| formula | space group | system | theory | volume per atom [Å³/atom] | observed |
|---|---|---|---|---|---|
| tetragonal RbCuF₄ | I4/mcm | - | r2SCAN meta-GGA | 14.4 | - |
| tetragonal Ta₂OsB₂ | P4/mnc | - | r2SCAN meta-GGA | 11.9 | - |
| hexagonal RbNbS₂ | P6₃/mmc | - | r2SCAN meta-GGA | 21.2 | - |
| CsCoF4 | Pmma | - | r²SCAN+U | 16.2 | CsCoF4 (I-4c2): volume 16.69 Å³/atom (diffraction) |
| monoclinic PdRhO₄ | P2/m | - | r2SCAN meta-GGA | 10.4 | - |
| Sc2GeF8 | Pm | - | r²SCAN+rVV10 | 16.3 | - |
| rhombohedral Rb₃Ag₃Sb₂ | R3̄m | - | r²SCAN+rVV10 | 32.8 | - |
| monoclinic Cu₄NiGe₂S₇ | C2 | - | r2SCAN meta-GGA | 18.0 | - |
| PaPd2In | P63/mmc | - | r2SCAN meta-GGA | 20.3 | - |
| orthorhombic Na₂ScInBr₆ | Cmc2₁ | - | r²SCAN+rVV10 | 29.9 | - |
| tetragonal Ni₃PdS₄ | P4₂/m | - | DFT (PBE) | 15.4 | - |
| orthorhombic NiSiSe | Pca2₁ | - | DFT (PBE) | 15.6 | - |
| Ag2NiF6 | I-4 | - | r²SCAN+U | 13.8 | - |
| LiFeP | P4/nmm | no spin | r2SCAN meta-GGA | 13.1 | - |
| hexagonal Ti₃Al | P6₃/mmc | - | r2SCAN meta-GGA | 16.6 | volume 16.72 Å³/atom (300 K, diffraction) |
| Fe11Co3Zn2 | Pm-3m | - | r2SCAN meta-GGA | 11.8 | - |
| orthorhombic LaPtAu | Ima2 | - | r²SCAN+rVV10 | 22.5 | - |
| monoclinic CoF₄ | C2/c | - | r²SCAN+U | 12.0 | - |
| LiCoTiBr6 | C2 | - | r²SCAN+U | 27.0 | - |
| TiBeSi | P63/mmc | - | DFT (PBE) | 12.7 | - |
| monoclinic HgCl | P2₁/c | - | r²SCAN+rVV10 | 26.0 | HgCl (I4/mmm): volume 27.35 Å³/atom (diffraction) |
| rhombohedral MnPdCl₆ | R3̄ | - | r²SCAN+U+rVV10 | 21.5 | - |
| rhombohedral GaVF₆ | R3̄ | - | r²SCAN+rVV10 | 11.5 | - |
| tetragonal CaMnGe | P4/nmm | - | DFT (PBE) | 21.0 | volume 21.68 Å³/atom (diffraction) |
| triclinic NbTe₂IBr₅ | P1̄ | - | r²SCAN+rVV10 | 33.4 | - |
| Th3GeO4 | R-3m | - | r2SCAN meta-GGA | 17.9 | - |
| orthorhombic Rb₂CoO₃ | Cmcm | - | r2SCAN meta-GGA | 19.8 | - |
| InVO3 | Cc | - | r²SCAN+U | 11.3 | - |
| orthorhombic Hf₂ON₂ | Pnma | - | r²SCAN+rVV10 | 10.9 | - |
| HfW2O8 | P-3m1 | - | DFT (PBE) | 18.1 | - |
| half-Heusler YNiBi | - | - | r²SCAN+rVV10 | 22.1 | - |
| Ta4C2PO2 | P63/mmc | - | r²SCAN+rVV10 | 12.5 | - |